At the PBEsol level, GaAs (+3.6% uniaxial strain parallel to [111]) (remark: without LO-TO splitting) shows a highest phonon wavenumber at q = 0 (without LO–TO splitting) of 260 cm⁻¹. In experiments on unstrained GaAs (F-43m), the highest zone-centre phonon is 269 cm⁻¹ (far-infrared ellipsometry).
At the PBEsol level, ordered In$_{0.5}$Al$_{0.5}$Sb (R3m) shows a frequency of the lowest Γ-point optical mode (negative values denote imaginary frequencies) of 28.54 cm⁻¹.
At the RPA@r²SCAN level, Ga$_{3}$AlN$_{3}$As (Cm) shows a formation energy from the elements of -0.52 eV/atom.
At the PBEsol level, InAlB$_{2}$N$_{4}$ (Pm) shows a frequency of the lowest Γ-point optical mode (negative values denote imaginary frequencies) of 144.7 cm⁻¹, a mean high-frequency relative permittivity of 5.918 and an orientationally averaged refractive index in the long-wavelength limit of 2.433.
According to TASK, VTa$_{2}$ (P-3m1) has a DOS within ~0.2 eV of E$_{F}$ of 1.389 states/eV per atom and a Fermi-surface average of v$_{F}$ of 3.484 10⁵ m/s.
According to r2SCAN, CdZn$_{3}$SeTe$_{3}$ (R3m) has an average electron effective mass of 0.11 mₑ.
According to SOGGA11, ordered GeS$_{0.5}$Se$_{1.5}$ (P-3m1) (remark: doubtful: the gap is so narrow that the bands may be crossed or inverted) has a calculated direct band gap of 0.223 eV.
At the TASK level, HgZn$_{2}$S$_{3}$ (C2) shows a hole conductivity effective mass (directional harmonic mean) of 0.600 mₑ.